DFT results

Q: What does DFT-r2SCAN give for TaFeAl2 (Cmcm, no. 63)?
A: The density is 8.15 g/cm³, the energy above competing phases is 204 meV/atom, the cohesive energy is 5.09 eV/atom and the states at Fermi level is 0.45 per eV per atom.

Q: What does DFT-r2SCAN give for MnCoNiSi (F-43m, no. 216)?
A: The density is 7.30 g/cm³, the cohesive energy is 4.78 eV/atom and the states at Fermi level is 0.339 per eV per atom.

Experiment gives As2Se3 (P21/c) a volume of 25.62 Å³/atom (diffraction).
Q: What does r²SCAN+D4 give for As2Se3 (C2/m)?
A: The volume is 24.6 Å³ per atom.

Task: estimate the r²SCANh result for LiLuZnWO6 (P21).
Answer: net moment 0.00 μB per atom

Task: estimate the DFT-r2SCAN result for Cr2GaN (P63/mmc).
Answer: net moment 0.00 μB per atom

Q: What does DFT (LDA) give for VPtSi (Pnma, no. 62)?
A: The largest atomic moment is 0.71 μB, the magnetisation is 0.00 T, the size of the spin polarisation at Fermi level is 0.00 % and the lead of parallel spins over the best other order is -11 meV per magnetic atom.

Q: What does DFT-r2SCAN give for a (010)-oriented CaNb3O8 surface (Cm, no. 8)?
A: The surface energy is 0.75 J/m².

Task: estimate the DFT-r2SCAN result for Mn2NiGa (P4/nmm, no. 129).
Answer: net moment 0.00 μB per atom

Task: estimate the PET-OMat, harmonic, on a structure that the potential relaxed and DFT didn't result for BaRh2SiS6 (C2, no. 5).
Answer: lowest optical phonon at Γ (negative if imaginary) by a learned potential 39 cm⁻¹, highest phonon at Γ without the LO shift by a learned potential 584 cm⁻¹, lowest phonon among the waves that double the cell (negative if imaginary) by a learned potential 15 cm⁻¹, most imaginary phonon (negative, or 0 if there is none) by a learned potential 0 cm⁻¹, top of the phonon spectrum by a learned potential 596 cm⁻¹ and mean phonon frequency by a learned potential 232 cm⁻¹

Q: What does DFT-r2SCAN give for Cs5KCd2O4(NO3)2 (P-1, no. 2)?
A: The volume is 21.1 Å³ per atom.

Task: estimate the DFT-PBEsol result for a (10-11)-oriented ZrTa2N2 surface (P63/mmc, no. 194).
Answer: surface energy 2.63 J/m²

Task: estimate the r²SCAN+U result for the (10-14) surface of LaCrO3 (R-3c).
Answer: ionization potential 5.24 eV

Task: estimate the DFT-r2SCAN result for MgNb2O4 (Pbcm, no. 57).
Answer: calculated band gap 1.41 eV

Task: estimate the r²SCAN+U+rVV10 result for CoInF7 (C2221).
Answer: density 4.69 g/cm³ and energy above competing phases 35 meV/atom

Q: What does r²SCAN+U give for Al3CrO6 (P321)?
A: The volume is 8.8 Å³ per atom.

Q: What does DFT-r2SCAN give for MnFeIr (Imm2, no. 44)?
A: The bulk modulus is 178 GPa.